Simulation summary

- CuTi₂ (I4/mmm): r2SCAN shear modulus G 60 GPa, Young's modulus 158 GPa
- CuMn2O6 (P-31m): r²SCAN+U shear modulus G 76 GPa, Young's modulus 199 GPa
- BaMg2P2 (P-3m1): r2SCAN shear modulus G 41 GPa, Young's modulus 98 GPa
- V₄O₇F₅ (P1): r²SCAN+U shear modulus G 40 GPa, Young's modulus 80 GPa
- hexagonal InYO₃ (P6₃cm): r2SCAN shear modulus G 64 GPa, Young's modulus 170 GPa
- TiZr₅N₆ (C2/m): r2SCAN shear modulus G 156 GPa, Young's modulus 391 GPa
- Pd₆FeTa (P4/mmm): r2SCAN shear modulus G 77 GPa, Young's modulus 205 GPa
- Ni₈Mg₃U (R3m): r2SCAN shear modulus G 63 GPa, Young's modulus 165 GPa
- PtRh₇ (Fm3̄m): r2SCAN shear modulus G 153 GPa, Young's modulus 389 GPa
- RuRh (P-6m2): r2SCAN shear modulus G 148 GPa, Young's modulus 384 GPa
- delafossite RhPdO₂: r2SCAN shear modulus G 59 GPa, Young's modulus 162 GPa
- Ru₃YB₂ (P6/mmm): r2SCAN shear modulus G 112 GPa, Young's modulus 290 GPa
- GaFe₃Er₂ (R3̄m): r2SCAN shear modulus G 59 GPa, Young's modulus 147 GPa
- Hf3Ni2Si3 (Cmcm): r2SCAN shear modulus G 103 GPa, Young's modulus 258 GPa
- beta-Mg₂₄Y₅: PBEsol shear modulus G 22 GPa, Young's modulus 55 GPa
- InHf₃C (Pm3̄m): r2SCAN shear modulus G 83.1 GPa, Young's modulus 211 GPa
- Ti2MnCu (Fm-3m): r2SCAN shear modulus G 56 GPa, Young's modulus 151 GPa
- pyrochlore Hf₂Y₂O₇: r2SCAN shear modulus G 103 GPa, Young's modulus 260 GPa
- La2Os (Pnma): revTPSS shear modulus G 21 GPa, Young's modulus 56.4 GPa
- AlMn₆ScGe₅ (P6̄m2): r2SCAN shear modulus G 83 GPa, Young's modulus 195 GPa
- BiAg₃Te₃ (R3̄): r2SCAN shear modulus G 14 GPa, Young's modulus 38 GPa
- chalcopyrite MgSnAs2 (I-42d): r2SCAN shear modulus G 25 GPa, Young's modulus 65 GPa
- In₅Co₂Zr₄ (P2/m): r2SCAN shear modulus G 61 GPa, Young's modulus 151 GPa
- Ti5Te8 (C2/m): r2SCAN shear modulus G 33 GPa, Young's modulus 80 GPa
- Sn₂CuAs₃ (Cc): r2SCAN shear modulus G 33 GPa, Young's modulus 83 GPa
- BiSeI (Pnma): r²SCAN+rVV10 shear modulus G 10 GPa, Young's modulus 25 GPa
- quaternary Heusler AlCoFeV: r2SCAN shear modulus G 124 GPa, Young's modulus 304 GPa
- Zr₂Sr₃O₇ (I4/mmm): r2SCAN shear modulus G 80 GPa, Young's modulus 202 GPa
- LiI (P6₃mc): r²SCAN+rVV10 shear modulus G 5 GPa, Young's modulus 15 GPa [observed: LiI (NaCl structure, Fm-3m): Young's modulus = 27.45 GPa (polycrystal, 298 K, Voigt-Reuss-Hill average of single-crystal constants, from single-crystal elastic constants); LiI (rock salt, Fm-3m): shear modulus = 10.89 GPa (single crystal, 295 K, Hill average of single-crystal constants, ultrasonic pulse)]
- Mg₃P₂ (P3̄m1): r2SCAN shear modulus G 30 GPa, Young's modulus 79 GPa
- MgCa₂Si₂O₇ (P4̄2₁m): r2SCAN shear modulus G 40 GPa, Young's modulus 107 GPa
- SnGe₃Te₄ (R3m): r²SCAN+rVV10 shear modulus G 24 GPa, Young's modulus 59 GPa [observed: SnGe3Te4 (alloy, R3m): shear modulus = 16.5 GPa (resonant ultrasound spectroscopy at room temperature), Young's modulus = 42.9 GPa (resonant ultrasound spectroscopy at room temperature)]